r2SCAN meta-GGA gives Ti₃Cu₂AgS₈ [R3̄m] an average volume per atom of 18.3 A^3/atom.

DFT-LDA gives YNi₂B₂C [I4/mmm] an average volume per atom of 10.2 A^3/atom.

r2SCAN meta-GGA predicts that Ba₂InBiO₆ [Fm3̄m] has an average volume per atom of 15.2 A^3/atom.

rSCAN gives PtTiGeSi [P4mm] an average volume per atom of 15.3 A^3/atom.

rVV10 predicts that C₂N₄O₄Te₃ [C2/c] (-2.4% uniaxial strain along [010]) has an average volume per atom of 17.0 A^3/atom.

r2SCAN+rVV10 gives Sn₃Se₂Te [P3̄m1] (started as P3m1) an average volume per atom of 28.4 A^3/atom.

GGA-PBEsol predicts that Ba₂Cu₄Sn₃Bi [P4̄m2] (+2% biaxial strain in the (100) plane) has an average volume per atom of 23.8 A^3/atom.

GGA-PBEsol predicts that YMn₂C₂ [I4/mmm] (spins ferromagnetic) has an average volume per atom of 11.4 A^3/atom.

SevenNet-l3i5 (machine-learned potential) predicts that Zn₂SnO₄ [I4̄2d] (at 2.5 GPa) has an average volume per atom of 12.8 A^3/atom.

r2SCAN+SOC gives Li₂Ga₂SiS₆ [Cc] an average volume per atom of 20.8 A^3/atom.

HSE06+D3(BJ) predicts that NbF₄ [I4/mmm] (+1% biaxial strain in the (001) plane) has an average volume per atom of 13.6 A^3/atom.

r2SCAN meta-GGA gives NbCrMo₂C₂N₂ [P3̄m1] (+1.5% uniaxial strain along [11-20]) an average volume per atom of 10.1 A^3/atom.

r2SCAN meta-GGA predicts that PtCo5Al6 [Cmmm] (at 8 GPa) has an average volume per atom of 11.4 A^3/atom.

optB88-vdW gives B19 WIr [Pmma] an average volume per atom of 15.2 A^3/atom. Experimentally, it has a volume of 14.78 Å³/atom (diffraction).

r2SCAN+SOC gives K2ZrTaN6 [I4/mmm] an average volume per atom of 15.0 A^3/atom.

HSE06 hybrid DFT predicts that BaSrY₂O₅ [P1̄] (P-1 order with 0% unlike pairs) has an average volume per atom of 16.6 A^3/atom.